Calculated properties

Formula; Space group; Case; Method; Remark; Calculated bandgap energy [eV]; measured
trigonal LaNiSbO6; #149; -; DD-r2SCANH with spin-orbit coupling; -; 3.6; -
orthorhombic CuGeO3; #62; -; r2SCAN+U; -; 2.3; CuGeO3 (orthorhombic chain germanate, Pmma): band gap = 3.5 eV (optical absorption)
hexagonal Hg; #191; -; r2SCAN+rVV10; -; 0.0; Hg (solid, R-3m): band gap = 0 eV (a metal, no gap)
trigonal Pt2Al3O6H; #164; -; r2SCAN+D4; -; 0.0; -
cubic ordered Hf0.5Zr0.5Os; #225; -; r2SCAN; -; 0.0; -
ZnTa2O6; Pbcn; -; r2SCANh; -; 5.2; band gap = 4.36 eV
monoclinic LiBe2AlGe4S8Cl8; #9; -; HSE06; -; 3.7; -
CaMg2Se3; P-3m1; -; r2SCAN+rVV10; -; 2.9; -
rhombohedral ScSbS3; #161; -; r2SCANh; -; 2.3; -
MgCdZnAs2; I41/acd; -; HSE06; -; 1.1; -
Al2Ti2GeO9; C2/c; -; DD-RSH-CAM with spin-orbit coupling; -; 5.7; -
tetragonal Ba2LaAgTi4O12; #139; -; HSE06; -; 3.1; -
tetragonal ordered Cs1.5Rb0.5PbSi; #120; -; HSE06; -; 1.2; -
orthorhombic AlTeBr; #61; -; DD-r2SCANH with spin-orbit coupling; -; 4.4; -
rhombohedral CdGe6Te7; #160; -; HSE06; -; 1.0; -
rhombohedral Dy6H8S5; #166; -; HSE06; 4f levels left out; 1.9; -
cubic CdTe; #223; -; r2SCAN+rVV10; -; 1.1; CdTe (zinc blende, F-43m): band gap = 1.5 eV
Ba2MgC6O6N6; R-3; -; HSE06; -; 5.8; -
trigonal ordered AgMg2.5Cd1.5I9; #150; -; r2SCAN+rVV10; -; 2.8; -
tetragonal Li2CuSb; #129; -; r2SCAN; -; 0.4; -
orthorhombic Cs2YAuBi2; #72; -; HSE06; -; 1.5; -
monoclinic CaLaWO4F3; #9; -; PBEsol; -; 4.2; -
wurtzite GaN; -; -; G0W0 with spin-orbit coupling; -; 3.5; band gap = 3.45 eV (298 K, direct)
rhombohedral Li3Nb3MoRu4Ge4; #160; spin-unpolarized; HSE06; -; 0.6; -